First-principles data

* InNbO4 (P2/c), +1.6% uniaxial strain along [100], other dimensions held: r2SCAN-L calculated band gap 3.31 eV
* rhombohedral V$_{2}$TaN$_{3}$ (R32): HSE06 density of states within about 0.2 eV of the Fermi level 0.041 states/eV per atom, shear modulus (Hill average) 270.0 GPa, Young's modulus (Hill average) 651.7 GPa, elastic constant C11 675.1 GPa, elastic constant C12 229.8 GPa, elastic constant C13 141.2 GPa
* hexagonal InPtNb (P-62m): PBEsol density of states within about 0.2 eV of the Fermi level 0.814 states/eV per atom
* orthorhombic chlorine azide (N$_{3}$Cl) (Cmc2$_{1}$): HSE06+D3 calculated smallest direct gap 3.928 eV
* C10H8I2N2Pt (C2/c): optB88-vdW calculated band gap 1.56 eV
* monoclinic Fe$_{2}$K$_{6}$O$_{5}$ (Cm), +0.8% uniaxial strain along [001]: PBEsol volume 19.5 Å³/atom
* orthorhombic Ag$_{6}$Ti$_{2}$HfMg$_{3}$ (Cmmm), +2% uniaxial strain along [100]: HSE06 net magnetic moment 0.28 μB/atom
* orthorhombic AuRuY (Imma): r²SCAN (remark: doubtful) lattice constant b 5.561 Å, mean distance from the Au site to its 6 nearest neighbours 2.758 Å
* gahnite (zinc aluminate), +3% shear strain between [001] and [110]: r²SCAN calculated band gap 4.64 eV
* hexagonal sodium metagallate (NaGaO$_{2}$) (P6$_{3}$/mmc): PBEsol calculated band gap 1.19 eV
* tetragonal AlBN$_{2}$ (P-4m2), -1.5% biaxial strain in the (110) plane: PBEsol mean electron effective mass 0.41 m_e
* AlGaNb2O8 (Cm): r²SCAN (remark: doubtful) mean electron effective mass 1.47 m_e
* orthorhombic CdSrBaP$_{2}$ (Cmc2$_{1}$): SevenNet-l3i5 (machine-learned potential) volume 29.1 Å³/atom
* tetragonal In$_{5}$CoFe$_{4}$ (P4/mmm): SevenNet-l3i5 (machine-learned potential) bulk modulus 144 GPa
* tetragonal Co$_{2}$KSe$_{2}$ (I4/mmm): PBEsol+SOC density of states within about 0.2 eV of the Fermi level 0.799 states/eV per atom, largest spin moment on one atom 0.786 μB, largest orbital moment on one atom, in size 0.019 μB; vs observed: ordered moment = 0.6 μB (for Co, give or take 0.1, at 3.5 K, by neutron diffraction, on a powder)
* Sr3RuFe2O9 (P-3m1), +1% biaxial strain in the (11-20) plane: PBEsol density of states within about 0.4 eV of the Fermi level 0.392 states/eV per atom, spin polarisation near the Fermi level 24.55 %, largest spin moment on one atom 2.809 μB, energy relative to the unstrained cell 2.069 meV/atom, mean in-plane stress, positive in tension 3.077 GPa